InGaAlP3(11-20) (space group P3m1, trigonal), 6.0 Å thick layer | PBE | valence band maximum below the vacuum level: 5.5 eV
Al2TeSe (space group R3m, rhombohedral), freestanding sheet, 3 layers thick | r2SCAN+rVV10 (remark: doubtful) | valence band maximum below the vacuum level: 5.1 eV
wurtzite magnesium oxide(10-10) (space group P6_3mc, hexagonal), 5.7 Å thick layer | HSE06 | valence band maximum below the vacuum level: 6.7 eV [experimental value: MgO (Fm-3m): ionisation energy = 6.7 eV (MIES)]
HfMoO5(100) (space group Pmn2_1, orthorhombic), 5.7 Å thick layer | PBE0@PBE | valence band maximum below the vacuum level: 8.5 eV
Pb5S4Se(010) (space group C2/m, monoclinic), 8.6 Å thick layer | RPBE | valence band maximum below the vacuum level: 4.6 eV
Al3P2As(010) (space group Imm2, orthorhombic), 5.9 Å thick layer | TPSS | valence band maximum below the vacuum level: 5.4 eV
γ-copper(I) bromide(110), 3.9 Å thick layer | PW91 | valence band maximum below the vacuum level: 4.9 eV
rhombohedral molybdenum disulfide, freestanding sheet, 1 monolayer | LDA | valence band maximum below the vacuum level: 6.0 eV [experimental value: MoS2 (2H monolayer, P63/mmc): ionisation energy = 6.02 eV (monolayer, UPS)]
WS2 (space group P63/mmc), sheet, 5 layers | PBE | valence band maximum below the vacuum level: 4.9 eV [experimental value: WS2 (R3m): ionisation energy = 5.74 eV (film, 1 layer)]
germanium(110) (space group Ia-3, cubic), film thickness: 5.0 Å, termination: H | PBE | valence band maximum below the vacuum level: 4.9 eV
1T-tin diselenide, freestanding sheet, 5 layers thick | r2SCAN+rVV10 | valence band maximum below the vacuum level: 6.2 eV
In2SeS (space group P3m1, trigonal), freestanding sheet, 1 monolayer | PBE (remark: doubtful) | valence band maximum below the vacuum level: 6.3 eV
GeSi5(100) (space group Imm2, orthorhombic), film thickness: 3.9 Å, termination: H | SCAN | valence band maximum below the vacuum level: 5.3 eV
rock-salt CaSe (space group Fm-3m), (001) surface, 17.9 Å film | HSE06@PBE | valence band maximum below the vacuum level: 5.4 eV
wurtzite HgS (space group P63mc), (11-20) surface, 4.2 Å film | PBE | valence band maximum below the vacuum level: 5.6 eV [experimental value: HgS (phase not stated): ionisation energy = 5.9 eV (photoelectric threshold)]
La2GeBr2 (space group R-3m, rhombohedral), freestanding sheet, 2 layers thick | PBE0@PBE | valence band maximum below the vacuum level: 5.1 eV